Computed values

At the MACE-MPA-0 (machine-learned potential) level, Ni8Si (No. 139) shows a shear modulus (VRH average) of 83.73 GPa, a Hill-averaged Young's modulus of 221.5 GPa, a stiffness matrix element C11 of 343.9 GPa, a stiffness matrix element C12 of 101.7 GPa, a stiffness matrix element C13 of 177.2 GPa and a stiffness matrix element C33 of 275.8 GPa.

According to DFT-PBEsol, PdRuSi2 (No. 99) (on the lattice of NiPdSi2) has a spectral reflectance at 589 nm of 52.20 %, a real refractive index (589 nm) of 3.959, a k at 589 nm of 2.921, a real refractive index (193 nm) of 2.254 and a k at 193 nm of 2.380.

At the DFT-PBEsol level, Pb3TaZr2O9 (No. 164) shows a cell volume per atom of 13.9 A^3/atom.

At the DFT (r2SCAN) level, α-B (No. 166) (-0.8% uniaxial strain along [11-20]) shows a cell volume per atom of 7.2 A^3/atom. Experiment gives unstrained B (R-3m) a volume of 7.32 Å³/atom (diffraction).

According to r2SCANh, CsInBr3 (R-3) has a computed minimum direct energy gap of 1.888 eV.

According to DFT (LDA), Nb2Ru5Ni (No. 47) has a near-Fermi-level density of states (DOS, window half-width ≈ 0.2 eV) of 0.938 states/eV per atom.

At the DFT (LDA) level, 3R-NbS2 (R3m) shows a stiffness matrix element C13 of 11.87 GPa, a stiffness matrix element C33 of 65.25 GPa, a stiffness matrix element C44 of 10.26 GPa and a Poisson's ratio (Voigt–Reuss–Hill average) of 0.282.

According to DFT-PBEsol, C2Si3 (No. 74) has a computed bandgap energy of 0.00 eV.

At the r2SCAN+D3(BJ) level, CO2 (No. 136) shows a lowest q = 0 optical phonon frequency ν_opt (minus sign if imaginary) of 102.9 cm-1.

At the r2SCAN+D3(BJ) level, HfTiSSe3 (No. 6) shows a d_min(Se–first shell) of 2.560 Å and a largest Se–ligand distance in the first coordination shell of 2.652 Å.

At the PET-OMat-S (machine-learned potential) level, AuGeSb (No. 216) shows a lowest q = 0 optical phonon frequency ν_opt (minus sign if imaginary) of 80.71 cm-1.

At the DFT (r2SCAN) level, CdAl2O4 (No. 74) shows a cell volume per atom of 10.6 A^3/atom.

According to DFT-PBEsol, TaTiCo2 (No. 123) has a near-Fermi-level density of states (DOS, window half-width ≈ 0.2 eV) of 1.412 states/eV per atom and an average electron speed at the Fermi level of 3.144 10⁵ m/s.

At the DFT-PBEsol level, TiAlCu3 (R3m) (R3m order with 50% unlike pairs) shows a near-Fermi-level density of states (DOS, window half-width ≈ 0.4 eV) of 0.489 states/eV per atom.

At the DFT-PBEsol level, PtGeO (No. 29) shows a cell volume per atom of 13.7 A^3/atom.

At the DFT-PBEsol level, LaIrSbO6 (No. 149) (-1.5% biaxial strain in the (0001) plane) shows a magnetization M of 0.11 μB per atom.

At the CHGNet 0.3.0 (machine-learned potential) level, ordered Ta0.5Nb0.5Mo4 (No. 83) (-0.5% biaxial strain in the (100) plane) shows a cell volume per atom of 16.3 A^3/atom.

According to DFT (r2SCAN), PbCdSn2Se4 (No. 69) has a near-Fermi-level density of states (DOS, window half-width ≈ 0.4 eV) of 0.074 states/eV per atom.

According to PET-MAD-S 1.6 (machine-learned potential), TiTa2Mo (No. 131) has a bulk modulus B of 145 GPa.

According to hybrid DFT (HSE06), Mg6PbO8 (No. 225) has a cell volume per atom of 10.6 A^3/atom.

According to mTASK, MgMnCl6 (No. 149) has a maximum local spin moment of 3.447 μ_B.

At the SCAN level, A15 Cr3Ir (remark: doubtful: the average over energy may be far from the value at the Fermi level itself, and can even change the other way) shows a near-Fermi-level density of states (DOS, window half-width ≈ 0.2 eV) of 1.236 states/eV per atom.

At the PET-OMat-S (machine-learned potential) level, Y2CuGe6 (No. 38) (+1% uniaxial strain along [010]) shows a cell volume per atom of 19.9 A^3/atom.

At the hybrid DFT (HSE06) level, CsTiI3 (No. 194) (-1% biaxial strain in the (10-10) plane) shows a magnetization M of 0.40 μB per atom.

According to rev-vdW-DF2, WMoSSe3 (No. 6) has a cell volume per atom of 19.9 A^3/atom.

At the DFT (r2SCAN) level, Ni2AgIn4 (No. 166) shows a ΔEf of -0.08 eV atom⁻¹.

At the DFT-PBEsol level, Ba2ScSnO6 (No. 123) (P4/mmm order with 67% unlike pairs) shows a computed bandgap energy of 0.00 eV.

According to DD-RSH-CAM, RbCdInI4Br2 (No. 5) (+0.75% biaxial strain in the (001) plane) has a computed bandgap energy of 4.02 eV.

According to PBEsol+DMFT, TiRu3 (No. 221) has a maximum PM-phase persistent d-shell moment of 0.157 μ_B, a maximum instantaneous local moment of a d shell of 1.562 μ_B and a quasiparticle mass enhancement of 1.225.

According to DFT-PBEsol, Li2HgGeS2Se2 (No. 42) (-2% biaxial strain in the (001) plane) has an elastic strain energy of 3.412 meV/atom and an average in-plane stress (σxx + σyy)/2 (tensile > 0) of -1.250 GPa.

According to hybrid DFT (HSE06), Li2TlNbO4 (I-42m) has a cell volume per atom of 14.3 A^3/atom.

At the DFT-PBEsol level, Hf2ZrNi4Si4 (Immm) shows a bulk modulus B of 189 GPa.